Simulation summary

## cubic Li2MgBi (#225)
r2SCAN results
formation energy: -0.4 eV per atom

## tetragonal Ti2Co (#140), no spin
PBE results
formation energy: -0.3 eV per atom

## orthorhombic PtS2 (#61)
r²SCAN+D4 results
net magnetic moment μ: 0.0 Bohr magnetons per atom

## rhombohedral HgTiO3 (#148)
r2SCAN results
formation energy: -2.1 eV per atom

## cubic Rh3Sn (#221)
r2SCAN results
formation energy: -0.2 eV per atom

## rhombohedral TlLaS2 (#166)
HSEsol results
net magnetic moment μ: 0.0 Bohr magnetons per atom

## orthorhombic TlZnCl3 (#63)
HSE06 results
calculated direct gap Eg^dir: 4.59 eV

## GdGa2 (P42/mmc)
r2SCAN results
shear modulus: 59.3 GPa
Young's modulus: 143 GPa

## tetragonal PtBr4 (#88), gap: HSE06
the Bethe-Salpeter equation (on r²SCAN's bands) results
S1 exciton binding energy (BSE): 0.373 eV
first bright exciton energy above S1: 5 meV
total oscillator strength f_tot of the first bright exciton: 0.24 per nm³
f_osc (first bright exciton, optimal polarization): 0.4 per nm³
singlet–triplet energy gap ΔEST: 249.3 meV

## trigonal TlPd2Se3 (#164)
optB86b-vdW results
net magnetic moment μ: 0.0 Bohr magnetons per atom

## KMnF2 (Pmmm)
r²SCAN+U results
net magnetic moment μ: 0.0 Bohr magnetons per atom

## CaLaNiO4 (I4mm)
r²SCAN+rVV10 results
formation energy: -2.7 eV per atom

## cinnabar HgTe
r²SCAN with spin-orbit coupling results
VBM spin splitting (r2SCAN): 48 meV
valence-band-edge Rashba constant calculated with r²SCAN: 0.60 eV Å
r2SCAN share of the spin texture along one axis near the VBM: 42 %
overall single-axis fraction of the VBM spin texture (r2SCAN): 42 %
r²SCAN spin-splitting energy ΔE at the CBM: 3 meV

## hexagonal WSi2N4 (#194)
PBE results
crystal density: 6.11 g/cc
ΔE vs. competing phases: -50 meV per atom
crystal binding energy relative to isolated atoms: 6.42 eV per atom

## HfCo6Ga6 (Immm)
r2SCAN results
maximum atomic magnetic moment μ_max: 1.69 μB
spontaneous magnetization: 0.00 T
magnitude of the spin polarisation of the Fermi-level density of states: 0.0 %
energy of the lowest non-ferromagnetic order relative to the ferromagnetic state: -12 meV per magnetic atom

## tetragonal Mg4Mn2GeO8 (#139)
r2SCAN results
maximum altermagnetic spin splitting: 0.32 eV
avg. altermagnetic splitting ΔE_avg: 0.077 eV
energy of the lowest non-altermagnetic order relative to the lowest altermagnetic order: 23.8 meV per magnetic atom

## tetragonal FeCrF6 (#102)
r²SCAN+rVV10 results
maximum atomic magnetic moment μ_max: 3.98 μB
spontaneous magnetization: 0.24 T
energy of the lowest non-ferromagnetic order relative to the ferromagnetic state: -54 meV per magnetic atom

## rhombohedral La3MnAs3O (#160)
r2SCAN results
volume: 25 Å³ per atom

## orthorhombic W4Fe3Co2Si3 (#38)
r2SCAN results
calculated bandgap energy: 0.0 eV

## orthorhombic Mn2SbN3 (#38)
PBE results
calculated bandgap energy: 0.0 eV

## tetragonal TiO2 (#122)
r2SCAN results
volume: 12 Å³ per atom
observed: TiO2 (P42/mnm): volume = 10.41 Å³/atom (diffraction)

## trigonal LiMgAlF6 (#149)
HSE06 results
calculated direct gap Eg^dir: 10.20 eV
crystal density: 3.28 g/cc

## CaMoO4 (I41/amd)
r2SCAN results
formation energy: -2.7 eV per atom
observed: CaMoO4 (I41/a): formation enthalpy = -1546 kJ/mol (298 K, Kubaschewski's thermochemical tables)

## orthorhombic SrCaSi (#62)
r2SCAN results
volume: 30 Å³ per atom
observed: volume = 30.63 Å³/atom (diffraction)